First-principles data

Formula & Symmetry & System & Theory & Remark & Result & observed \\
\hline
BaMg2O3 & Immm & (010) surface & r²SCAN & - & surface energy 1.0 J/m2 & - \\
Tb₅TlTe₄ & I4/m & O interstitial & r2SCAN+rVV10 & 4f moments left out & binding energy of one added O atom 4.18 eV; volume that one added O atom takes up 13.1 Å³; change of the cell's net moment with one O atom added 0.00 μB & - \\
ZnCdSi₂P₄ & I4̄ & - & HSE06 with spin-orbit coupling & - & calculated band gap 2.1 eV & - \\
NiCu₂O₃(001) surface & Pmmn & - & r²SCAN & - & adsorption energy of H by r2SCAN -0.222 eV & - \\
wurtzite InN & P63mc & - & HSEsol & - & calculated least direct gap 0.74 eV; calculated band gap with spin-orbit coupling 0.73 eV; density 7.08 g/cm³ & band gap 0.7 eV (photoluminescence), band gap 0.7 eV (300 K, direct), density 6.81 g/cm³ (298 K) \\
TiNdNaO₄ & P4/nmm & - & r²SCAN & 4f moments left out & magnetic moment 0.0 μB/atom & - \\
Ta₃FeS₆ & P6₃22 & - & r²SCAN & - & shear modulus 61 GPa; Young's modulus 149 GPa & - \\
Bi3InTa4O16 & P1 & - & r2SCAN+rVV10, without spin-orbit coupling, averaged at 300 K, over all directions & - & mean hole mass 2.68 mₑ & - \\